compound  symmetry  system  functional  remark  result  expt.
Hf2TaSe6  -  sheet  GGA-PBE  -  density of electronic states g(E) within roughly 0.2 eV on either side of the Fermi level 0.325 states/eV per atom  -
Zn3Sb2P4  P-43m  -  rVV10  doubtful  density of electronic states g(E) within roughly 0.2 eV on either side of the Fermi level 0.178 states/eV per atom  -
CaCdZnSb2  P3m1  +2% (0001) biaxial strain, out-of-plane dimension fixed  GGA-PBEsol  -  density of electronic states g(E) within roughly 0.2 eV on either side of the Fermi level 0.048 states/eV per atom; strain-induced change in total energy 6.547 meV per atom; mean in-plane stress (negative in compression) 2.151 GPa  -
L10 NiFe  -  under 6 GPa  GGA-PBE  -  density of electronic states g(E) within roughly 0.2 eV on either side of the Fermi level 0.633 states/eV per atom; mean Fermi speed 4.667 10⁵ m/s; spin polarization around the Fermi energy -35.54 %; largest local magnetic moment (spin contribution) 2.576 μ_B  Fe0.5Ni0.5 (alloy, Fm-3m) at ambient pressure: ordered moment = 2.54 μB (single crystal, for Fe, 300 K, disordered, neutron scattering)
WTaSTe3  P3m1  -  GGA-PBEsol  -  density of electronic states g(E) within roughly 0.2 eV on either side of the Fermi level 0.725 states/eV per atom  -
Ni3Cu  Cmmm  -  GGA-PBEsol  -  density of electronic states g(E) within roughly 0.2 eV on either side of the Fermi level 1.337 states/eV per atom; mean Fermi speed 2.269 10⁵ m/s; spin polarization around the Fermi energy -63.88 %; largest local magnetic moment (spin contribution) 0.478 μ_B  -
TiMoCN  P3m1  -  TPSS  -  density of electronic states g(E) within roughly 0.2 eV on either side of the Fermi level 0.874 states/eV per atom; mean Fermi speed 2.585 10⁵ m/s  -
InVCSn  P3m1  under 0.5 GPa  GGA-PBE  -  density of electronic states g(E) within roughly 0.2 eV on either side of the Fermi level 0.676 states/eV per atom; mean Fermi speed 2.804 10⁵ m/s; spin polarization around the Fermi energy 38.50 %; largest local magnetic moment (spin contribution) 0.588 μ_B  -
V2ReRu  Fm-3m  -  GGA-PBE  -  density of electronic states g(E) within roughly 0.2 eV on either side of the Fermi level 0.980 states/eV per atom  -
TaV2MoSe6  R3  -  GGA-PBE  doubtful  density of electronic states g(E) within roughly 0.2 eV on either side of the Fermi level 0.475 states/eV per atom; spin polarization around the Fermi energy 15.99 %; largest local magnetic moment (spin contribution) 1.842 μ_B  -
ZrW2  Fd-3m  -3.6% biaxial strain in the (001) plane, other dimensions held  PW91  -  density of electronic states g(E) within roughly 0.2 eV on either side of the Fermi level 0.455 states/eV per atom; strain-induced change in total energy 81.25 meV per atom; mean in-plane stress (negative in compression) -21.02 GPa  -
NiBi2  P31m  -  r²SCAN  -  density of electronic states g(E) within roughly 0.2 eV on either side of the Fermi level 0.399 states/eV per atom  -
Cs4Si3S3  Fmm2  -  GGA-PBEsol  -  density of electronic states g(E) within roughly 0.2 eV on either side of the Fermi level 0.261 states/eV per atom  -
Ge5Sn  I-4m2  -  GGA-PBEsol  -  density of electronic states g(E) within roughly 0.2 eV on either side of the Fermi level 0.048 states/eV per atom  -
Ag3CuNi2Sn2  P-4m2  -  LDA  -  density of electronic states g(E) within roughly 0.2 eV on either side of the Fermi level 0.462 states/eV per atom  -
PtCoB2  Pmn21  in the FeCoB2 lattice  LDA  -  density of electronic states g(E) within roughly 0.2 eV on either side of the Fermi level 0.536 states/eV per atom  -
RuSn2  I4/mcm  at 15 GPa  r²SCAN  -  density of electronic states g(E) within roughly 0.2 eV on either side of the Fermi level 0.535 states/eV per atom  -
germanium monosulfide  F-43m  under 2 GPa  r²SCAN  -  density of electronic states g(E) within roughly 0.2 eV on either side of the Fermi level 0.157 states/eV per atom; mean Fermi speed 3.530 10⁵ m/s; enthalpy difference with respect to the B1 phase 406.4 meV per atom  -
gamma-TiCu  -  -  r²SCAN  -  density of electronic states g(E) within roughly 0.2 eV on either side of the Fermi level 0.574 states/eV per atom  -
L12 trinickel aluminide  -  -  GGA-PBE  -  density of electronic states g(E) within roughly 0.2 eV on either side of the Fermi level 0.952 states/eV per atom; mean Fermi speed 2.307 10⁵ m/s; spin polarization around the Fermi energy -40.68 %; largest local magnetic moment (spin contribution) 0.231 μ_B  ordered moment = 0.075 μB (cubic Cu3Au type (L1_2), for Ni, magnetisation)
hexagonal tungsten mononitride  P-6m2  -  GGA-PBEsol  -  density of electronic states g(E) within roughly 0.2 eV on either side of the Fermi level 0.491 states/eV per atom; mean Fermi speed 7.323 10⁵ m/s; total energy per atom referenced to the wurtzite (B4) structure -61.01 meV per atom  -
BiVAl2O6  R3  -  GGA-PBEsol  -  density of electronic states g(E) within roughly 0.2 eV on either side of the Fermi level 0.528 states/eV per atom; spin polarization around the Fermi energy 100 %; largest local magnetic moment (spin contribution) 1.790 μ_B  -
Zr2IrRuNi2Si4  C222  -  GGA-PBEsol  -  density of electronic states g(E) within roughly 0.2 eV on either side of the Fermi level 0.524 states/eV per atom  -
MoNi2Si6  P-3m1  under 5 GPa  RPBE+SOC  -  density of electronic states g(E) within roughly 0.2 eV on either side of the Fermi level 0.279 states/eV per atom  -